First-principles data

Q: What does rev-vdW-DF2 give for AsMnSe₃ (C2/m)?
A: The density ρ is 5.424 g/cm^3, the average distance from each atom to its closest neighbor is 2.461 Å, the lattice parameter along the a axis is 6.833 Å, the cell length b is 10.79 Å, the lattice parameter c is 6.447 Å and the β angle of the conventional unit cell is 109.1 degrees.

Task: estimate the PBEsol result for CoFe (R-3m).
Answer: density ρ 8.711 g/cm^3, average distance from each atom to its closest neighbor 2.484 Å, lattice parameter along the a axis 2.499 Å, lattice parameter c 12.13 Å and average of the 12 shortest interatomic distances from the Co site 2.492 Å
Experiment gives CoFe (phase not stated) a density of 8031 kg/m³.

Q: What does PBE give for V₂HfMoS₈ (Cmmm)?
A: The density ρ is 4.538 g/cm^3, the average distance from each atom to its closest neighbor is 2.356 Å, the lattice parameter along the a axis is 8.245 Å, the cell length b is 8.333 Å, the lattice parameter c is 6.740 Å and the average of the 3 shortest interatomic distances from the S site is 2.410 Å.

Q: What does PBEsol give for NbAg (P6̄m2)?
A: The density ρ is 9.807 g/cm^3, the average distance from each atom to its closest neighbor is 2.811 Å, the lattice parameter along the a axis is 2.811 Å, the lattice parameter c is 4.969 Å and the average of the 12 shortest interatomic distances from the Ag site is 2.889 Å.

Q: What does PBEsol give for PbSi₄C₃Ge₂ (P3m1)?
A: The density ρ is 5.557 g/cm^3, the average distance from each atom to its closest neighbor is 2.105 Å, the lattice parameter along the a axis is 3.137 Å, the lattice parameter c is 17.56 Å and the mean first-shell distance ⟨R⟩ for the Pb site is 2.399 Å.

Q: What does r2SCAN give for Cr₃NiBi₄ (P3̄m1)?
A: The density ρ is 9.636 g/cm^3, the average distance from each atom to its closest neighbor is 2.807 Å, the lattice parameter along the a axis is 4.212 Å, the lattice parameter c is 11.79 Å and the average of the 6 shortest interatomic distances from the Bi site is 2.845 Å.

Q: What does PBE give for rhombohedral Bi?
A: The density ρ is 9.489 g/cm^3, the average distance from each atom to its closest neighbor is 3.105 Å, the lattice parameter along the a axis is 4.580 Å and the average of the 3 shortest interatomic distances from the Bi site is 3.105 Å.
In experiments on it, the density is 9.803 g/cm³ (rhombohedral A7, 298 K) and a = 4.55, c = 11.86 Å (trigonal).

Task: estimate the PBE result for In₆P₅As (Cm).
Answer: density ρ 4.665 g/cm^3, average distance from each atom to its closest neighbor 2.437 Å, lattice parameter along the a axis 14.27 Å, cell length b 4.234 Å, lattice parameter c 12.03 Å and β angle of the conventional unit cell 115.9 degrees

Task: estimate the PBEsol result for hexagonal K₃Sb.
Answer: density ρ 2.368 g/cm^3, average distance from each atom to its closest neighbor 3.510 Å, lattice parameter along the a axis 6.020 Å, lattice parameter c 10.68 Å and mean first-shell distance ⟨R⟩ for the K site 3.822 Å
As measured, it has a density of 2.35 g/cm³ (Na3As type) and a = 6.037 Å.

Task: estimate the LDA result for Pd₃Zn (R3̄m).
Answer: density ρ 11.51 g/cm^3, average distance from each atom to its closest neighbor 2.602 Å, lattice parameter along the a axis 2.747 Å, lattice parameter c 25.48 Å and average of the 12 shortest interatomic distances from the Pd site 2.715 Å

Q: What does PBEsol give for NiHgF₃ (Pm3̄m) (ferromagnetic (110) sheets with alternating magnetization)?
A: The density ρ is 8.290 g/cm^3 and the average distance from each atom to its closest neighbor is 2.156 Å.

Task: estimate the PBE result for La₄Al₃FeO₁₂ (Im3̄m) (+1.2% (001) biaxial strain).
Answer: density ρ 6.528 g/cm^3 and average distance from each atom to its closest neighbor 2.061 Å